Calculated properties

Compound	Space group	System	measured	Functional	Remark	Result
Nb$_4$Zn	Fmmm, orthorhombic	-	-	BLYP	-	DOS within ~0.2 eV of E$_F$ 0.957 states/eV per atom
Mg$_2$InVO$_6$	R3, rhombohedral	-	-	DFT-PBEsol	-	average electron effective mass 1.08 m_e
NaYSSe	R3m, rhombohedral	+4.5% shear strain between [0001] and [1-100]	-	optB88-vdW	-	calculated E$_{gap}$ 1.96 eV
SrMgSn$_2$O$_6$	R3, rhombohedral	-	-	DD-RSH-CAM	-	calculated E$_{gap}$ 5.50 eV
theta-Al$_2$Cu	-	-0.75% uniaxial strain along [100]	unstrained Al2Cu (I4/mcm): volume 14.96 Å³/atom (diffraction)	PET-OMAD-S (machine-learned potential)	-	mean atomic volume 14.4 Å³/atom
KMnF3	I4/mcm	+3% uniaxial strain along [001]	KMnF3 (Pnma): ordered moment 4.8 μB (for Mn, give or take 0.2, at 10 K, by neutron diffraction, on a powder)	PBEsol+U	not the ground state	maximum local spin moment 4.675 μB
SnO2	Fd-3m	-	SnO2 (P42/mnm): band gap 3.6 eV (bulk)	hybrid DFT (HSE06)	-	calculated minimum direct band gap 3.635 eV
InMn$_2$Rh$_3$	P4/mmm, tetragonal	-0.8% uniaxial strain along [001]	-	EV93	-	calculated E$_{gap}$ 0.00 eV
D022 VPt$_3$	I4/mmm, tetragonal	+2.4% biaxial strain in the (001) plane, other dimensions held	unstrained VPt3 (phase not stated): ordered moment 1 μB (for V, 1.7 K, atomically ordered)	DFT (r2SCAN)	-	DOS within ~0.2 eV of E$_F$ 0.837 states/eV per atom; mean Fermi velocity ⟨v$_F$⟩ 3.621 10⁵ m/s; spin polarisation near the Fermi level 49.77 %; maximum local spin moment 1.449 μB; E(ε) − E(0) 27.90 meV per atom; mean in-plane stress σ$_∥$ (positive = tensile) 11.80 GPa
ilmenite-type zinc metastannate	R-3, rhombohedral	-1% uniaxial strain along [0001]	-	DFT-PBEsol	-	average electron effective mass 0.19 m_e
Ge$_2$CdBi$_2$	I4/mmm, tetragonal	-	-	PET-OMAD-S (machine-learned potential)	-	heat of formation 0.17 eV/atom
BaSbTe$_2$F	P2$_1$/c, monoclinic	-	-	rVV10	-	heat of formation -1.61 eV/atom
WSi$_8$	I4/mmm, tetragonal	-	-	DFT-PBEsol	-	heat of formation 0.25 eV/atom
HNiOCl	Cm, monoclinic	spins up-up-down	-	PBEsol+SOC	-	magnetic moment per atom 0.17 Bohr magnetons per atom
Cu$_3$AlGa$_2$Te$_6$	Cm, monoclinic	Cm order with 33% unlike pairs	-	DFT (r2SCAN)	-	mean atomic volume 27.6 Å³/atom
fcc argon	-	at 4.5 GPa	Ar (solid, Fm-3m) at ambient pressure: electron mass 0.5 m_e (from Wannier series of Xe impurity, impurity exciton spectra)	HSE06+D3	-	average electron effective mass 0.48 m_e
CsZrI$_3$	P6$_3$/mmc, hexagonal	-	-	DFT-PBEsol	-	mean atomic volume 37.9 Å³/atom
Ca$_3$In$_2$Ge$_4$	C2/m, monoclinic	-	-	PET-OMAD-S (machine-learned potential)	without LO-TO splitting	highest optical phonon frequency at Γ 219 cm^-1
Mg$_3$Al$_2$O$_6$	R3m, rhombohedral	-	-	SevenNet-l3i5 (machine-learned potential)	-	elastic modulus C$_{44}$ 54.29 GPa; Poisson's ratio (Voigt–Reuss–Hill average) 0.345; longitudinal acoustic velocity (polycrystalline average) 8.521 km/s; transverse wave speed c$_T$ in a polycrystalline solid 4.142 km/s; Debye characteristic temperature from elastic data 627.4 K
MnB$_4$ (manganese tetraboride)	Immm, orthorhombic	+1.2% biaxial strain in the (100) plane	-	PBEsol+DMFT	-	largest long-lived d-shell local moment in the paramagnetic state 0.451 μB; largest instantaneous d-shell magnetic moment 1.803 μB; quasiparticle mass enhancement 1.905
TlRhS2	R3m	-	-	hybrid DFT (HSE06)	-	heat of formation -0.58 eV/atom
ordered TaMo$_{0.75}$W$_{0.25}$	P4/mmm, tetragonal	-	-	DFT (r2SCAN)	-	ρ$_{calc}$ 14.84 g/cc; average distance from each atom to its closest neighbor 2.788 Å; a-axis lattice constant 3.221 Å; unit-cell edge length c 12.89 Å; average nearest-neighbor distance at the 8-coordinate Mo site 2.788 Å
Mo$_2$Ag$_3$Co$_3$	Amm2, orthorhombic	-	-	PBEsol+DMFT	-	largest long-lived d-shell local moment in the paramagnetic state 0.380 μB; largest instantaneous d-shell magnetic moment 1.877 μB; quasiparticle mass enhancement 1.436
MgPtSi	Pnma	-	-	DFT (r2SCAN)	-	DOS within ~0.4 eV of E$_F$ 0.282 states/eV per atom